[WC] (101) Ag2RhMg3 surface (P4/mmm), 9.1 Å film: D(E) averaged from about 0.2 eV below to about 0.2 eV above EF = 0.368 states/eV per atom
[HSE] (110) ordered Hf0.5Ti0.5Te2 surface (Imma), 5.5 Å film: EA = 4.52 eV
[r²SCAN] PbGaMg4 (P4/mmm): V/N = 24.4 Å^3/atom
[r2SCAN+SOC] (111) In2Rh surface (Fm-3m), 14.5 Å film: WF = 4.09 eV
[r2SCAN+D3(BJ)] ordered In2S1.5Se1.5 (Cm), P-on-Se substitution (PSe) (site 2 of 3), 1 in 9: total spin moment ms of the cell = 1 μ_B, largest atomic spin magnetic moment = 0.523 μ_B
[DFT-LDA] GeBi4STe6 (P-3m1), Se-on-Te substitution (SeTe) (site 3 of 3), 1 in 18: ΔE_sub = -0.17 eV
[HSE] NiAgIn2 (Imm2), (010) surface, 8.6 Å film: theoretical E_gap = 0.00 eV
[HSEsol] Al5Ir (I4/mcm): D(E) averaged from about 0.4 eV below to about 0.4 eV above EF = 0.226 states/eV per atom
[GGA-PBEsol] IrSr2Ge (R3m): bulk modulus = 29 GPa
[rVV10] Pt2VS4Te2 (P-1), neutral vacancy on the Pt sublattice (v_Pt), 36-atom cell, from the pure elements: E_f = 2.47 eV
[r²SCAN] (11-20) WC-type ZrSe surface (P-6m2), 5.3 Å film: D(E) averaged from about 0.2 eV below to about 0.2 eV above EF = 0.863 states/eV per atom
[DFT-LDA] La5Ge2Te (Fmmm), Sn-on-Ge substitution (SnGe) (site 2 of 2), 1 in 8 (remark: doubtful: it includes the strain energy of another functional's geometry): ΔE_sub = 0.26 eV
[HSE] ditungsten boride (I4/mcm), Ga-on-W substitution (GaW), 1 in 16: D(E) averaged from about 0.4 eV below to about 0.4 eV above EF = 0.377 states/eV per atom
[rev-vdW-DF2] Sr3Zn3Ga (P-1): D(E) averaged from about 0.4 eV below to about 0.4 eV above EF = 0.692 states/eV per atom
[GGA-PBEsol] Nb3Si5C8 (P3m1), N-on-C substitution (NC) (site 4 of 8), 12.5% N: D(E) averaged from about 0.4 eV below to about 0.4 eV above EF = 0.419 states/eV per atom
[r2SCAN+SOC] SrZn2GeSi (I4mm), (100) surface, 8.7 Å film: theoretical E_gap = 0.00 eV
[HSE] (11-20) SnLiBr3 surface (R3c), 7.2 Å film: theoretical minimum direct band gap = 3.818 eV
[rVV10] Sb4S2SeTe3 (Cm), atomically thin sheet, 1 layer: directionally averaged hole effective mass (harmonic mean) = 0.654 m0
[HSE] hexagonal zinc metatitanate, Cd-on-Zn substitution (CdZn), 25% Cd: theoretical widest gap in the density of states around EF = 4.810 eV, theoretical energy gap between occupied and unoccupied states = 4.810 eV [measured: undoped ZnTiO3 (R-3): band gap 3.1 eV]
[HSE] cesium magnesium bromide (P63/mmc), neutral vacancy on the Cs sublattice (VCs), 30-atom cell: theoretical widest gap in the density of states around EF = 5.386 eV, theoretical energy gap between occupied and unoccupied states = 0.000 eV
[r²SCAN] ZnPd5P (P4/mmm), neutral Pd self-interstitial (Pd_i), 28-atom cell: D(E) averaged from about 0.4 eV below to about 0.4 eV above EF = 0.374 states/eV per atom
[DFT-LDA] montroydite (HgO) (Pnma), Mn substituting for Hg, 1 in 16 (remark: doubtful: the moment doesn't fit the electron count, so bands are partly filled on this k-mesh): theoretical widest gap in the density of states around EF = 0.524 eV, theoretical energy gap between occupied and unoccupied states = 0.000 eV [measured: undoped HgO (montroydite, Pnma): band gap 1.9 eV]
[HSE] Fe8Co2Si (C2/m), (100) surface, 13.7 Å film (remark: doubtful: it includes the strain energy of another functional's geometry): surface energy γ = 2.40 J/m2
[HISS] (100) SnSrS2 surface (P21/m), 8.4 Å film: EA = 2.84 eV
[HSE] Al3La9N2 (P-3m1), Cd-on-Al substitution (CdAl) (site 2 of 2), 1 in 6: D(E) averaged from about 0.4 eV below to about 0.4 eV above EF = 0.634 states/eV per atom
[GGA-PBEsol] YScZn6 (P4/mmm), neutral Y-on-Sc antisite, 32-atom cell: D(E) averaged from about 0.4 eV below to about 0.4 eV above EF = 0.291 states/eV per atom
[r2SCAN+rVV10] RhIr6Ti (Fm-3m), Co-on-Rh substitution (CoRh), 1 in 4 (remark: doubtful): ΔE_sub = 0.36 eV
[r²SCAN] monoclinic trinickel tetraselenide: theoretical E_gap = 0.00 eV [measured: band gap 0 eV (metallic, no gap)]
[GGA-PBEsol] SnAgFrCl2F4 (C2): bulk modulus = 15 GPa
[HSE] (11-20) Ga2ZnPd2Y surface (P-3m1), 4.3 Å film (remark: doubtful: it includes the strain energy of another functional's geometry): surface energy γ = 1.21 J/m2
[HSE] SrBaSbCl (R3m): bulk modulus = 22 GPa
[rVV10] V2NiF12 (P-1): GH = 17.07 GPa, VRH-averaged elastic modulus E = 41.42 GPa, largest atomic spin magnetic moment = 1.681 μ_B, Poisson's ratio from the Hill-averaged bulk and shear moduli = 0.213